First-principles data

BePO3F (C2/m, no. 12) was studied in hybrid DFT (HSE06), where its calculated band gap equals 8.35 eV.
Within DFT (PBE), EuF2 (Fm-3m) is found to have a density of 6.21 g/cm³, an energy above competing phases of -553 meV/atom, a cohesive energy of 5.18 eV/atom and a states at Fermi level of 0.15 per eV per atom. Experimentally, EuF2 (Fm-3m) has a density of 6.5 g/cm³ (cubic).
ZnHfO3 (R-3, no. 148) was studied in hybrid DFT (HSE06), where its calculated least direct gap equals 5.99 eV.
Within DFT (PBEsol), RaHfF6 (Fm-3m, no. 225) is found to have a density of 4.26 g/cm³.
NaLiGeS3 (Cm, no. 8) was studied in r²SCAN+rVV10, where its volume equals 22.8 Å³/atom.
Within a Pourbaix diagram (r²SCAN, with tabulated energies of ions and oxides), LiIn2SbO6 (P21, no. 4) (pH: 7) is found to have a driving force to decompose in water at pH 7 and 1.23 V of 0.10 eV per atom, a share of its atoms other than O and H that dissolve or leave as gas at pH 7 and 1.23 V of 25 % and a volume of the solids with oxygen that it turns into at pH 7 and 1.23 V, over its own of 1.1.
Within DFT (r2SCAN), KCrPO4 (Pmn21, no. 31) is found to have a density of 2.92 g/cm³ and a cohesive energy of 5.02 eV/atom.
LiMnCrF6 (P312, no. 149) was studied in DFT (r2SCAN), where its largest atomic moment equals 4.26 μB, its magnetisation equals 0.23 T and its lead of parallel spins over the best other order equals -5 meV per magnetic atom. Experimentally, LiMnCrF6 (phase not stated) has a saturation moment per atom of 0.456 μB (4.2 K).
Within DFT (PBE), orthorhombic barium iodide is found to have a calculated least direct gap of 3.52 eV.
Within r²SCAN+rVV10, Ba7O4I6 (Cm, no. 8) is found to have a density of 5.02 g/cm³ and a cohesive energy of 4.55 eV/atom.
Within r²SCAN+U, Rb2Fe(SO4)F2 (P-1) is found to have a net moment of 0.00 μB/atom.
CaCu2F7 (C2/c) was studied in DFT (r2SCAN), where its volume equals 13.8 Å³/atom.